Within DFT-PBE, PtRu5 in No. 187 (biaxial ε∥ = -0.75%, (0001) plane) is found to have a computed bandgap energy of 0.00 eV. Within DFT (LDA), VW3S6Se2 in No. 156 is found to have a computed bandgap energy of 0.00 eV. C3Si7 in No. 119 was studied in DFT-r2SCAN, where its computed bandgap energy equals 0.00 eV. Ga2YLaO6 in No. 164 (cell parameters taken from LaYLu2O6) was studied in HSE06@PBE, where its computed bandgap energy equals 2.74 eV. Within DFT-PBE, Sr2ZnBi2 in Ibam is found to have a computed bandgap energy of 0.00 eV. quartz (SiO2) in No. 154 was studied in revPBE, where its computed bandgap energy equals 6.04 eV. In experiments on SiO2 (P3221), the band gap is 9.0 eV (quartz, approximate). ordered Mg0.25Zn0.75O in No. 6 was studied in DFT-PBEsol, where its computed bandgap energy equals 1.22 eV. Experimentally, Mg0.25Zn0.75O (alloy, P63mc) has a band gap of 3.83 eV (film, optical absorption). AlSc2YN4 in No. 6 was studied in GW (G₀W₀@PBEsol), where its computed bandgap energy equals 2.56 eV. TiSnPb2O6 in No. 123 was studied in DFT-HSE06, where its computed bandgap energy equals 3.06 eV. Within DFT-PBE, CdHg4Te5 in I-4m2 (+1.5% biaxial strain in the (100) plane, other dimensions held) is found to have a computed bandgap energy of 0.00 eV. As measured, unstrained Hg0.8Cd0.2Te (alloy, F-43m) has a band gap of 0.16 eV (298 K, optical absorption). Within DFT-PBEsol, ZrSiO4 in No. 119 is found to have a computed bandgap energy of 3.40 eV. In experiments on ZrSiO4 (I41/amd), the band gap is 7.1 eV (estimate from synchrotron-excited luminescence spectra). AlFeBi2O6 in No. 12 (at a pressure of 2 GPa) was studied in DFT-PBEsol, where its computed bandgap energy equals 0.00 eV. 2H-AlCuO2 (under biaxial strain of -3.6% in the (0001) plane, other dimensions fixed) was studied in HSE06+D3(BJ), where its computed bandgap energy equals 3.49 eV. Sr2NCl in R-3m (+1% biaxial strain in the (0001) plane) was studied in HSE06@PBE, where its computed bandgap energy equals 3.03 eV. Within DFT (LDA), W4S3Se4Te in No. 8 (uniaxial strain ∥ [010]: +1.6%, transverse dimensions constant) is found to have a computed bandgap energy of 0.75 eV. ZnHgSSe in No. 156 was studied in LAK, where its computed bandgap energy equals 0.39 eV. Within DFT-HSE06, a 2D form of InSe (+2.4% equibiaxial in-plane strain) is found to have a computed bandgap energy of 1.79 eV. Within DFT-HSE06, InAl2B3N6 in P-6m2 is found to have a computed bandgap energy of 0.00 eV. Within DFT-PBE, NiPdGeSi in No. 31 (under biaxial strain of +4.5% in the (001) plane, other dimensions fixed) is found to have a computed bandgap energy of 0.00 eV. Within HSE06@PBE, ZnCd2Se3 in No. 156 (biaxial ε∥ = +1.5%, (11-20) plane) is found to have a computed bandgap energy of 1.37 eV. Experiment gives unstrained ZnCd2Se3 (alloy, P63mc) a band gap of 1.99 eV (295 K, photoluminescence). Within PBE+D3(BJ), SnMgO2 in No. 6 (at a pressure of 5 GPa) is found to have a computed bandgap energy of 0.97 eV. CdAu2GeO4 in No. 164 (cell parameters taken from Ag2CdGeO4) was studied in DFT (LDA), where its computed bandgap energy equals 0.00 eV. ordered Cd0.75Zn0.25S in No. 8 (uniaxial strain ∥ [100]: +2.4%) was studied in DFT-PBEsol, where its computed bandgap energy equals 1.12 eV. Within DFT-r2SCAN, AlTiAs in No. 43 (biaxial ε∥ = +1.2%, (001) plane) is found to have a computed bandgap energy of 0.00 eV.